Simulation summary

Formula; Symmetry; Functional; Volume [Å³/atom]; experiment
ordered PdS0.5Se0.5; P-4m2; DFT-LDA; 19.3; -
GeS2; I4/mcm; r2SCAN+SOC; 19.4; GeS2 (I-42d): volume = 22.88 Å³/atom (diffraction)
Zr2CO; P4/mmm; r2SCAN-L; 12.5; -
CdGa2Se2Te2; C2; SCAN0; 28.9; -
Bi2InO4F; C2/m; SevenNet-0 (machine-learned potential); 14.5; -
BAl3N3P; Amm2; HISS; 10.9; -
molybdenum; Im-3m; PET-OMat-S (machine-learned potential); 15.8; volume = 15.59 Å³/atom (diffraction)
Y2Ag; I4/mcm; r2SCAN meta-GGA; 27.7; -